Calculated properties

With GGA-PBEsol, we obtain for AuAg4Eu (Cmmm) a largest spin moment on one atom of 6.589 μB and an energy of mixing from EuAu5 and EuAg5 in the P6/mmm structure of -14.44 meV/atom.
With LDA, we obtain for CoRh2O4 (cobalt rhodite) (Fd-3m) a largest spin moment on one atom of 2.262 μB. Experimentally, it has an ordered moment of 3.11 μB (cubic spinel, for Co, 4 K, neutron powder diffraction).
Calculations on layered MnLi2O3 (C2/m) with LDA yield a largest spin moment on one atom of 2.273 μB. In experiments on it, the ordered moment is 2.29 μB (monoclinic layered honeycomb, single crystal, for Mn, 10 K, single-crystal neutron diffraction).
With LDA+U, we obtain for VMgF5 (C2/c) a largest spin moment on one atom of 1.857 μB.
With PBE0, we obtain for indium at the zinc position in ZnBaSbF (P4/nmm) (1 out of 8) a largest spin moment on one atom of 0.070 μB.
Calculations on N substituting for O (site 2 of 3) in GeSi2O6 (C2) (16.7% N) with GGA-PBEsol (remark: doubtful) yield a largest spin moment on one atom of 0.540 μB.
Calculations on antimony at the cadmium position (4-fold site) in Cd2AsBr (P3m1) (1 out of 18) with PBE0 yield a largest spin moment on one atom of 0.621 μB.
Calculations on Ti3VO8 (Cm) with B3LYP yield a largest spin moment on one atom of 0.981 μB.
With AM05, we obtain for vanadium at the titanium position in rutile (titanium dioxide) (1 out of 8) a largest spin moment on one atom of 0.830 μB.
With LDA, we obtain for a two-dimensional crystal of rhombohedral chromium(III) chloride (layer count 1) a largest spin moment on one atom of 3.124 μB.
With HSE, we obtain for a two-dimensional crystal of NbTaV2As4Br4 a largest spin moment on one atom of 1.683 μB.
With GGA-PBE, we obtain for a (001) thin film of CrO2 (chromium dioxide) (film thickness ~7 Å) a largest spin moment on one atom of 2.714 μB.